First-principles data

compound  space group  system  experimental value  theory  remark  result
RbMg3CdP3  Pmm2  -  -  PBEsol  -  volume 24.0 Å³/atom
pyrite-type platinum pernitride  -  +0.5% uniaxial strain along [001]  -  LAK  doubtful  hole mass (harmonic mean over directions) 0.273 m_e
HfTiAg  P4/mmm  -  -  PBEsol  -  calculated band gap 0.00 eV
Pd2Au3AgIn3  P-62m  at 5 GPa  -  PET-OMat-S (machine-learned potential)  -  volume 17.9 Å³/atom
V4S2Te3Se3  Pm  -  -  rVV10  -  magnetic moment 0.28 μB/atom
NiZnC4N4  P4_2/mcm  at 3 GPa  -  MS2  -  calculated band gap 3.26 eV
HgCd2SSe2  Imm2  -  -  PBEsol  -  volume 27.2 Å³/atom
BeCd5S2Te4  P3m1  -  -  PBEsol  -  bulk modulus 48 GPa
LaY3Co2In2  Cm  +1% biaxial strain in the (001) plane  -  PET-OMat-S (machine-learned potential)  -  volume 25.2 Å³/atom
RbScS2  P63/mmc  -  -  r2SCAN  -  calculated band gap 2.17 eV
FeNi2S4  C2/m  -  -  PBEsol  -  formation energy -0.47 eV/atom
C10H10Cl2HgN6O2  P-1  -  -  r2SCAN+D3(BJ)  doubtful  hole mass (harmonic mean over directions) 1.917 m_e
FeNbGe2  Pmmn  spins up-up-down-down  -  PBEsol  -  mean distance to the nearest neighbour 2.541 Å
SrGa2P2  P6_3/mmc  -  -  LDA  doubtful: the gap is so narrow that the bands may be crossed or inverted  calculated band gap 0.08 eV
rutile vanadium dioxide  -  spins up-up-down-down  -  WC  -  magnetic moment 0.00 μB/atom
HfCu4Zn  F-43m  -1.5% uniaxial strain along [110], other dimensions held  -  r2SCAN  -  density of states within about 0.2 eV of the Fermi level 0.168 states/eV per atom; energy relative to the unstrained cell 2.649 meV/atom; uniaxial stress, positive in tension -4.091 GPa
CoPt2Cu3  Pmmm  +1.5% biaxial strain in the (001) plane, other dimensions held  -  PET-OMat-S (machine-learned potential)  -  energy relative to the unstrained cell 7.030 meV/atom; mean in-plane stress, positive in tension 5.517 GPa
Fe2PtNi3  P4/mmm  -  -  PBEsol  -  formation energy -0.03 eV/atom
CuY2PSe2  I-4m2  -  -  HSE06  -  calculated smallest direct gap 2.171 eV
HfZr3O8  P1  +0.75% biaxial strain in the (001) plane  -  r2SCAN  -  lattice constant a 5.098 Å; lattice constant b 5.122 Å; lattice constant c 5.244 Å; density 7.036 g/cm³; mean distance to the nearest neighbour 2.074 Å; shortest distance from O to its first shell of neighbours 2.035 Å
Cr3PtAu4  P2/m  +2.4% uniaxial strain along [100]  -  PBEsol  -  lattice constant a 5.728 Å; lattice constant b 3.866 Å; lattice constant c 5.632 Å; density 15.16 g/cm³; mean distance to the nearest neighbour 2.765 Å; shortest distance from Pt to its first shell of neighbours 2.795 Å
MoAlO2  R-3m  -  -  PET-MAD-S 1.6 (machine-learned potential)  -  lowest optical phonon at the zone centre (negative if imaginary) 164.2 cm⁻¹
alpha-bismuth tantalate  -  -  volume = 13.72 Å³/atom (diffraction)  PBEsol  -  volume 13.8 Å³/atom
Mn2Co21B6  Fm-3m  -  -  r2SCAN  -  magnetic moment 1.25 μB/atom
Hf4TaN4  I4/m  -  -  PET-MAD-S 1.6 (machine-learned potential)  -  volume 12.5 Å³/atom
Fe4Pt3Ni2  C2/m  on the lattice of Fe4Pt3Pd2  -  BEEF-vdW  -  magnetic moment 1.56 μB/atom
TiMoSeTe3  P-6m2  -  -  rev-vdW-DF2  -  volume 24.7 Å³/atom
CsFe2P2  I4/mmm  -  -  PET-OMat-S (machine-learned potential)  -  volume 20.7 Å³/atom
Ag8In3Au  R3m  -  -  HSE06  -  calculated band gap 0.00 eV
Ga2PSb  P3m1  P3m1 order with 25% unlike pairs  -  PBEsol  -  volume 24.2 Å³/atom
Ba5Mg  C2/m  -  -  PET-OMat-S (machine-learned potential)  without LO-TO splitting  highest zone-center phonon 148 cm-1
Lu2IrCo  P4/mmm  on the lattice of Sc2IrCo  -  WC  -  density of states within about 0.2 eV of the Fermi level 0.416 states/eV per atom; mean Fermi velocity 4.816 10⁵ m/s